Zr5Sb3 (P63/mcm): calculated and measured properties

Lattice constant c. Experiment gives 5.764 Å (hexagonal Mn5Si3-type, powder XRD Rietveld refinement). Calculations give 5.786 Å with DFT-r2SCAN.

Lattice constant a. Measurements give 8.405 Å (hexagonal Mn5Si3-type, powder XRD Rietveld refinement). Calculations give 8.486 Å with DFT-r2SCAN.

Band gap. Experiment gives 0 eV (metallic, no gap). Calculations give 0.00 eV with DFT-PBE, 0.00 eV with DFT-r2SCAN and 0.00 eV with r²SCAN+rVV10.